With HSE06, we obtain for stannite CuZn2InS4 (space group I-42m) (+2.4% uniaxial strain along [110]) a unit cell dimension a of 5.554 Å, a c lattice constant of 10.86 Å, a volumetric mass density of 4.339 g/cm^3, a mean nearest-neighbour distance of 2.364 Å, a shortest bond length from In to its first coordination sphere of 2.470 Å and a largest In–ligand distance in the first coordination shell of 2.477 Å.
With r2SCAN, we obtain for AlBNP (space group Pmc21) (+1% biaxial strain in the (001) plane) a unit cell dimension a of 3.256 Å, a lattice constant b of 5.770 Å, a c lattice constant of 4.989 Å, a volumetric mass density of 2.933 g/cm^3, a mean nearest-neighbour distance of 1.785 Å and a shortest bond length from P to its first coordination sphere of 2.040 Å.
With PBEsol, we obtain for MgV2O6 (space group C2/m) (remark: doubtful) a unit cell dimension a of 9.876 Å and a conventional unit cell angle β of 97.97 deg. In experiments on it, a = 9.296, b = 3.5, c = 6.741 Å (monoclinic brannerite-type, powder XRD, on the paper's own axes).
Calculations on Mg6AlSn (space group P4/mmm) with r2SCAN yield a unit cell dimension a of 4.400 Å, a c lattice constant of 8.806 Å, a volumetric mass density of 2.839 g/cm^3 and a mean nearest-neighbour distance of 3.075 Å.
With PBEsol, we obtain for In2GaN3 (space group P-3m1) (+2% biaxial strain in the (0001) plane) a unit cell dimension a of 3.253 Å, a c lattice constant of 7.765 Å, a volumetric mass density of 7.966 g/cm^3, a mean nearest-neighbour distance of 2.259 Å, a shortest bond length from N to its first coordination sphere of 2.204 Å and a largest N–ligand distance in the first coordination shell of 2.330 Å.
With HSE06+D3, we obtain for alpha-KrF2 (space group I4/mmm) (at 8 GPa) a unit cell dimension a of 3.726 Å, a c lattice constant of 6.290 Å, a volumetric mass density of 4.633 g/cm^3, a mean nearest-neighbour distance of 1.865 Å, a shortest bond length from Kr to its first coordination sphere of 1.865 Å and a largest Kr–ligand distance in the first coordination shell of 1.865 Å. In experiments on KrF2 (I4/mmm) at ambient pressure, a = 4.179, c = 6.489 Å (single crystal, 148 K, single-crystal X-ray diffraction). In experiments on KrF2 (solid) at ambient pressure, the density is 3.24 g/cm³ (tetragonal, calculated from lattice constants, X-ray).
Calculations on SnSi3CGe3 (space group R3m) with r2SCAN yield a unit cell dimension a of 3.831 Å, a c lattice constant of 37.63 Å, a volumetric mass density of 4.508 g/cm^3 and a mean nearest-neighbour distance of 2.241 Å.
With r2SCAN, we obtain for KTlTeSe4 (space group Cm) (+1.6% biaxial strain in the (001) plane) a unit cell dimension a of 10.85 Å, a lattice constant b of 8.663 Å, a c lattice constant of 5.152 Å, a volumetric mass density of 5.235 g/cm^3, a mean nearest-neighbour distance of 2.730 Å and a shortest bond length from Tl to its first coordination sphere of 3.311 Å.
With r2SCAN, we obtain for CaAs2 (space group P21/m) a unit cell dimension a of 4.421 Å, a lattice constant b of 3.780 Å, a c lattice constant of 8.414 Å, a volumetric mass density of 4.539 g/cm^3, a mean nearest-neighbour distance of 2.692 Å and a conventional unit cell angle β of 98.80 deg.
Calculations on Pb4STe3 (space group R-3m) with r2SCAN yield a unit cell dimension a of 4.521 Å, a c lattice constant of 44.23 Å, a volumetric mass density of 7.913 g/cm^3 and a mean nearest-neighbour distance of 3.171 Å.
With r2SCAN, we obtain for BaSnF6 (space group R-3m) a unit cell dimension a of 7.518 Å, a c lattice constant of 7.418 Å, a volumetric mass density of 5.077 g/cm^3 and a mean nearest-neighbour distance of 2.074 Å.
With HSE06, we obtain for InAlB2P4 (space group Pmm2) (at 7.5 GPa) a unit cell dimension a of 3.445 Å, a lattice constant b of 6.899 Å, a c lattice constant of 5.297 Å, a volumetric mass density of 3.789 g/cm^3, a mean nearest-neighbour distance of 2.097 Å and a shortest bond length from B to its first coordination sphere of 2.002 Å.
Calculations on V3C2N (space group Immm) (+1.5% biaxial strain in the (001) plane) with r2SCAN yield a unit cell dimension a of 2.964 Å, a lattice constant b of 4.182 Å, a c lattice constant of 8.712 Å, a volumetric mass density of 5.870 g/cm^3, a mean nearest-neighbour distance of 2.052 Å and a shortest bond length from C to its first coordination sphere of 2.037 Å.
With PBEsol, we obtain for Sn3PO4F3 (space group R3) (remark: doubtful) a unit cell dimension a of 11.89 Å. Experiment gives Sn3PO4F3 (R3) a = 11.87, c = 4.69 Å (diffraction).
With HSE06, we obtain for Ba3OS2 (space group P-3m1) (+2.4% uniaxial strain along [1-100]) a unit cell dimension a of 4.367 Å, a c lattice constant of 10.62 Å, a volumetric mass density of 4.745 g/cm^3, a mean nearest-neighbour distance of 2.992 Å, a shortest bond length from S to its first coordination sphere of 3.143 Å and a largest S–ligand distance in the first coordination shell of 3.165 Å.
With r2SCAN, we obtain for AlB2-type YB2 a unit cell dimension a of 3.301 Å, a c lattice constant of 3.863 Å, a volumetric mass density of 5.036 g/cm^3, a mean nearest-neighbour distance of 2.175 Å and an average distance from Y to its 12 nearest neighbors of 2.713 Å. In experiments on YB2 (P6/mmm), a = 3.298 Å (AlB2 type) and the density is 5.07 g/cm³ (AlB2 type, X-ray density).
Calculations on Fr2Tl3InCl6 (space group Amm2) with r2SCAN yield a unit cell dimension a of 6.569 Å, a lattice constant b of 6.706 Å, a c lattice constant of 20.61 Å, a volumetric mass density of 5.072 g/cm^3 and a mean nearest-neighbour distance of 3.061 Å.
With r2SCAN, we obtain for delta-Pd2Al3 a unit cell dimension a of 4.218 Å, a c lattice constant of 5.158 Å, a volumetric mass density of 6.137 g/cm^3 and a mean nearest-neighbour distance of 2.531 Å. When Pd2Al3 (P-3m1) is measured, a = 4.216, c = 5.166 Å (hexagonal, X-ray diffraction) and the density is 6.132 g/cm³ (X-ray).
With r2SCAN, we obtain for Hf2ZrTiO8 (space group Cmm2) (+2.4% biaxial strain in the (001) plane) a unit cell dimension a of 6.916 Å, a lattice constant b of 6.939 Å, a c lattice constant of 6.249 Å, a volumetric mass density of 6.912 g/cm^3, a mean nearest-neighbour distance of 2.036 Å and a shortest bond length from Hf to its first coordination sphere of 2.078 Å.
With r2SCAN, we obtain for VW2CN2 (space group C2) (at 15 GPa) a unit cell dimension a of 6.175 Å, a lattice constant b of 4.863 Å, a c lattice constant of 3.922 Å, a volumetric mass density of 13.53 g/cm^3, a mean nearest-neighbour distance of 2.109 Å and a shortest bond length from C to its first coordination sphere of 2.113 Å.
Calculations on Na2AgAuTe2 (space group P-6m2) with r2SCAN yield a unit cell dimension a of 4.702 Å, a c lattice constant of 8.335 Å, a volumetric mass density of 6.307 g/cm^3 and a mean nearest-neighbour distance of 2.949 Å.
Calculations on TiGaB (space group P-6m2) with PBEsol yield a unit cell dimension a of 3.520 Å, a c lattice constant of 3.337 Å, a volumetric mass density of 5.953 g/cm^3, a mean nearest-neighbour distance of 2.232 Å, a shortest bond length from Ti to its first coordination sphere of 2.630 Å and a largest Ti–ligand distance in the first coordination shell of 2.630 Å.
Calculations on Ge5SnS5Te (space group P3m1) (-2.4% biaxial strain in the (0001) plane) with rVV10 yield a unit cell dimension a of 3.749 Å, a c lattice constant of 24.30 Å, a volumetric mass density of 4.322 g/cm^3, a mean nearest-neighbour distance of 2.598 Å, a shortest bond length from Sn to its first coordination sphere of 2.931 Å and a largest Sn–ligand distance in the first coordination shell of 2.931 Å.
Calculations on Sr2MnO4 (space group I4/mmm) with r2SCAN (remark: not the ground state) yield a unit cell dimension a of 3.795 Å, a c lattice constant of 12.46 Å, a volumetric mass density of 5.446 g/cm^3, a mean nearest-neighbour distance of 2.080 Å, a shortest bond length from Sr to its first coordination sphere of 2.506 Å and a largest Sr–ligand distance in the first coordination shell of 2.687 Å. When it is measured, a = 3.79, c = 12.43 Å (K2MgF4 type).